[DFT-r2SCAN] MoNi20Zn2B6 (space group Fm-3m, #225): shear modulus μ = 94 GPa, Young's modulus E = 249 GPa
[DFT-r2SCAN] Ag2Cd2InV3O12 (space group Cc, #9): net magnetic moment μ = 0.0 μB/atom
[r2SCANh] LiGdMg2Mo6O16 (space group P3m1): formation enthalpy = -2.4 eV/atom
[DFT-r2SCAN] CaAl2O4 (110) (space group Cmcm, #63): Ead (intact CH4, r2SCAN) = -0.22 eV
[DFT-r2SCAN] ScTaAl2 (213) (space group I4/mmm, #139): surface energy per unit area = 1.9 J m⁻²
[DFT-HSE06] CdSiP2 (space group Pna2_1, #33): computed smallest direct band-gap energy Eg,dir = 2.44 eV, computed band gap with SOC = 2.32 eV [observed: CdSiP2 (I-42d): smallest direct gap = 2.71 eV (300 K, reflectance spectra), band gap = 2.2 eV]
[DFT-r2SCAN] Pd5Pb3 (40-1) (space group C2/c, #15): surface energy per unit area = 0.9 J m⁻²
[DFT-HSE06] AlB3O6 (space group P6_3/mmc, #194): computed E_gap = 7.1 eV
[DFT-r2SCAN] Sc3HfHgB7 (space group P-3m1, #164): computed E_gap = 0.0 eV
[DFT-r2SCAN] Ba3Ti3O6(BO3)2 (10-10) (space group P-62m, #189): surface energy per unit area = 1.0 J m⁻²
[r2SCAN+rVV10] HfSb2 (space group Cmcm): atomic volume = 25 Å3/atom [observed: HfSb2 (Pnnm): volume = 24.00 Å³/atom (diffraction)]
[r2SCAN+rVV10] Mg34SiTe36 (11-1) (space group Pm, #6): surface energy per unit area = 0.5 J m⁻²
[r2SCAN+rVV10] Tl2CuVSe4 (012) (space group Fddd, #70): surface energy per unit area = 0.3 J m⁻²
[r2SCAN+U] YFeGe2O7 (space group P21/c): shear modulus μ = 55 GPa, Young's modulus E = 145 GPa
[DFT-r2SCAN] LiSn4Se8 (space group R3m, #160): shear modulus μ = 16 GPa, Young's modulus E = 41 GPa
[DFT-HSE06] Y3O3(O2)2 (space group Cm, #8): computed smallest direct band-gap energy Eg,dir = 1.94 eV